crystal & space group & case & experimental value & functional & remark & result \\
\hline
WSSe & P-3m1 & sheet, 3 layers & - & HSE06@PBE & doubtful & VBM depth below vacuum 5.23 eV \\
Sn2TaS3Se3 & No. 8 & 2D slab, thickness 1 layer & - & r²SCAN+D3(BJ)+SOC & - & calculated VBM–CBM gap 0.00 eV \\
Cu3Au-type Au3Li & - & (111) facet, t_film = 6.9 Å & - & PBEsol & doubtful & electronic density of states near the Fermi level (within about 0.2 eV) 0.391 states/eV per atom \\
AgAuPt2 & No. 12 & (010) facet, t_film = 8.4 Å & - & PBEsol & - & electronic density of states near the Fermi level (within about 0.2 eV) 0.804 states/eV per atom \\
Ni3Te2 & P21/m & (010) surface, 5.6 Å film & - & PBE & - & electronic density of states near the Fermi level (within about 0.2 eV) 0.906 states/eV per atom \\
Pb2SSe & P4/mmm & (110) surface, 6.0 Å film & bulk PbS0.5Se0.5 (alloy, Fm-3m): band gap 0.33 eV (300 K) & HSE03 & - & calculated VBM–CBM gap 1.79 eV \\
ReTaS4 & No. 6 & - & - & PBE+D3(BJ) & - & electron effective mass 0.65 m₀ \\
ordered CdS0.6Se0.4 & No. 119 & (100) facet, t_film = 8.4 Å & - & r²SCAN & - & calculated VBM–CBM gap 1.88 eV \\
LaNaO2 & No. 141 & (110) facet, t_film = 6.8 Å & - & HSEsol & - & conduction band minimum below the vacuum level 1.48 eV \\
Rb3NbO8 & I-42m & P substituting for O (site 1 of 2), 1 in 16 & - & vdW-DF2 & - & total spin moment per cell 1 μ_B; maximum local spin moment 0.712 μ_B \\
GaSi11N16 & Pm & - & - & r²SCAN & doubtful: the moment doesn't fit the electron count, so bands are partly filled on this k-mesh & calculated largest eigenvalue gap in the neighborhood of the Fermi level 4.729 eV; calculated energy separation between the highest filled and lowest empty states 0.000 eV \\
AlSb & - & film with its surfaces parallel to the (110) planes, ca. 9 Å thick, outermost antimony exchanged for arsenic & - & r²SCAN & - & calculated VBM–CBM gap 1.17 eV \\
AlGa2BP4 & No. 6 & - & - & revPBE & doubtful: it includes the strain energy of another functional's geometry & energy relative to the composition-weighted average of GaBP2 and GaAlP2 in their Pmc21 forms 63.74 meV/atom \\
Al2Ni & No. 71 & (001) facet, t_film = 4.0 Å & - & LDA & - & surface formation energy 1.81 J/m^2 \\
NbMoTe4 & No. 187 & Fe at the Mo position (Fe_Mo), on 1 of 4 sublattice sites & - & MACE-MPA-0 (machine-learned potential) & doubtful: it includes the strain energy of another functional's geometry & ΔE_sub 1.49 eV \\
TaTiSi2 & No. 71 & - & - & PBE & - & electronic density of states near the Fermi level (within about 0.2 eV) 0.481 states/eV per atom; average electron speed at the Fermi level 5.404 10⁵ m/s \\
LiAsF6 & No. 148 & Ru at the As position (Ru_As), on 1 of 4 sublattice sites & - & PBE & - & total spin moment per cell 3 μ_B \\
Sn2Ge3Si3 & P1 & Bi substituting for Sn (next to 3 Si and 1 Sn), 1 in 8 & - & r²SCAN+rVV10 & doubtful & ΔE_sub 1.12 eV \\
ordered In0.5Al0.5N & No. 160 & - & In0.5Al0.5N (alloy, wurtzite, P63mc): optical gap 2.56 eV (film, sputtered on sapphire, degenerate n-type 10^20-10^21 cm-3, Burstein-Moss shifted) & r²SCAN & - & calculated largest eigenvalue gap in the neighborhood of the Fermi level 1.246 eV; calculated energy separation between the highest filled and lowest empty states 1.246 eV \\
WVO4 & P-6m2 & F substituting for O (next to 3 W), 1 in 16 & - & PBE+D3(BJ) & - & ΔE_sub 1.48 eV \\
Cd2PI & R3m & (11-20) surface, 8.7 Å film & - & HSE06@PBE & - & conduction band minimum below the vacuum level 3.62 eV \\
WGeSi & - & film with its surfaces parallel to the (110) planes, ca. 9 Å thick, outermost germanium exchanged for tin & - & LDA & - & electronic density of states near the Fermi level (within about 0.2 eV) 0.661 states/eV per atom \\
PdK2Cl4 & No. 123 & neutral K vacancy defect (v_K), cell size N_atoms = 28 & - & r²SCAN & - & total spin moment per cell 0.999 μ_B; maximum local spin moment 0.141 μ_B \\
PbSnSrBaO6 & No. 216 & - & - & MACE-MPA-0 (machine-learned potential) & - & mean atomic volume 15.2 Å^3/atom \\